Calculated properties

## GdLiS2 [R-3m]
MS1 results
magnetic moment: 1.75 μB/atom

## tetragonal CrN4Ti4 [I4/m]
HISS results
magnetic moment: 0.26 μB/atom

## tetragonal AgNiPt4 [P4/mmm], spins alternating (110) planes
r2SCAN results
magnetic moment: 0.00 μB/atom

## orthorhombic Co5Pd2Pt [Cmmm]
r2SCAN results
magnetic moment: 1.38 μB/atom

## Hf2TaVS8 [P3m1]
PBEsol+SOC results
magnetic moment: 0.09 μB/atom

## RbVBr3 [P63/mmc]
PBEsol0 results
magnetic moment: 0.60 μB/atom

## Sc4ZrFe5 [P4/mmm]
r2SCAN results
magnetic moment: 0.63 μB/atom

## orthorhombic BrCr2ITe2 [Pmm2], spins alternating (010) planes
HSE03 results
magnetic moment: 0.05 μB/atom

## orthorhombic CoFeNiPd [Pmmm], at 3 GPa
vdW-DF-C09 results
remark: doubtful: the run may have ended in a false, metastable or unconverged electronic or spin state
magnetic moment: 0.41 μB/atom
observed: Fe0.25Co0.25Ni0.25Pd0.25 (alloy, Fm-3m) at ambient pressure: saturation moment per atom = 1.478 μB (magnetization isotherm at 50 K)

## cubic Co2TiZr [Fm-3m], -1.6% biaxial strain in the (111) plane
LDA results
magnetic moment: 0.00 μB/atom

## rhombohedral In4Ti7 [R-3m]
PBEsol results
magnetic moment: 0.04 μB/atom

## orthorhombic MnNi5Zn6 [Immm]
rMS-RPBEl results
magnetic moment: 0.30 μB/atom

## monoclinic BMnPb [P2_1/m], spins parallel
HSE06 results
magnetic moment: 1.23 μB/atom

## tetragonal Fe3Hf4Mn [P4/mmm], at 8 GPa
PBEsol results
magnetic moment: 0.00 μB/atom

## orthorhombic CrNi6W [Pmm2], -1% uniaxial strain along [010]
PBEsol results
magnetic moment: 0.00 μB/atom

## orthorhombic Ge2U [Cmmm], +3% biaxial strain in the (100) plane
HSE06 results
magnetic moment: 0.63 μB/atom
observed: unstrained Ge2U (Cmmm): saturation moment per atom = 0.5 μB